Calculated properties

With r²SCAN+U, we obtain for Li4Fe3VO8 [P1] a calculated VBM–CBM gap of 1.52 eV.

Calculations on Cr2CuAu [P4/mmm] with GGA-PBE yield a largest site-resolved magnetic moment of 2.97 Bohr magnetons, a saturation magnetization of 0.00 T, a modulus of the electron spin polarization P(EF) of 0.0 % and an energy gain of the FM state over the most stable alternative spin configuration of -530.5 meV per magnetic atom.

Calculations on Rb2LiWCl6 [P4/mmm] with r²SCAN+U+rVV10 yield a formation energy per atom of -1.69 eV atom⁻¹.

With r2SCAN meta-GGA, we obtain for Sr2CoOsO6 [I4/m] a formation energy per atom of -2.10 eV atom⁻¹.

Calculations on CoO(OH) [Pmn21] (no spin) with r²SCAN+U yield a volume of 6.8 A^3/atom. When CoO(OH) (P63/mmc) is measured, the volume is 7.77 Å³/atom (diffraction).

Calculations on PaNi2B2 [C2/c] with r2SCAN meta-GGA yield a net magnetization of 0.00 μB/atom.

With r2SCAN meta-GGA, we obtain for HfTa2B7 [C2/m] a net magnetization of 0.00 μB/atom.

Calculations on Ti3Ru3SiSb2 [P-62m] with r2SCAN meta-GGA yield a volume of 16.2 A^3/atom.

With GGA-PBE, we obtain for Na4B2O3Te2 [P321] a net magnetization of 0.00 μB/atom.

With r2SCAN meta-GGA, we obtain for Mn2FeNi4Al [P4/mmm] a volume of 12.0 A^3/atom.

Calculations on SrIrSi3 [I4mm] with r2SCAN meta-GGA yield a volumetric mass density of 6.64 g/cm^3, a decomposition energy (negative if stable) of -35 meV atom⁻¹, a cohesive energy per atom of 5.23 eV atom⁻¹ and a total density of states (TDOS) at EF of 0.34 per eV per atom.

With r2SCAN meta-GGA, we obtain for Hf5Ga3 [P63/mcm] (spin-paired calculation) a bulk modulus B0 of 128 GPa.

Calculations on LaGdCu7 [Cmc21] with GGA-PBE yield a modulus of elasticity in shear of 26.7 GPa and a tensile modulus of 73 GPa.

With HSE06+D3, we obtain for SnClF [Pnma] a calculated smallest valence-to-conduction band separation at the same k-point of 4.23 eV, a volumetric mass density of 4.36 g/cm^3 and a decomposition energy (negative if stable) of -4 meV atom⁻¹.

Calculations on RbSnBr3 [Pnma] with r2SCAN meta-GGA yield a net magnetization of 0.00 μB/atom.

Calculations on V2Ni3Pt3 [R-3m] with r2SCAN meta-GGA yield a volumetric mass density of 13.61 g/cm^3, a decomposition energy (negative if stable) of 72 meV atom⁻¹, a cohesive energy per atom of 5.37 eV atom⁻¹ and a total density of states (TDOS) at EF of 1.09 per eV per atom.

With HSE06 hybrid DFT, we obtain for vacancy-ordered double perovskite Rb2HfBr6 a calculated VBM–CBM gap of 4.27 eV.

With r2SCAN meta-GGA, we obtain for Ba2CuOsO6 [I4/mmm] a net magnetization of 0.26 μB/atom.

With r2SCAN meta-GGA, we obtain for Sr2NbMoO6 [P4/mbm] a calculated VBM–CBM gap of 0.00 eV.

Calculations on K3Mo2Br9 [P63/m] with r²SCAN+rVV10 yield a net magnetization of 0.00 μB/atom.

With PBE0, we obtain for KLu(CO3)2 [C2/c] a calculated smallest valence-to-conduction band separation at the same k-point of 7.19 eV, a volumetric mass density of 4.33 g/cm^3 and a decomposition energy (negative if stable) of -47 meV atom⁻¹.

Calculations on BaAgScTe3 [Cmcm] with HSEsol yield a volume of 29.6 A^3/atom.

Calculations on NaAgO2 [Cmcm] with r2SCAN meta-GGA yield a bulk modulus B0 of 50 GPa.

Calculations on Ra2ZrTiO6 [P4mm] with r²SCANh yield a volume of 14.4 A^3/atom.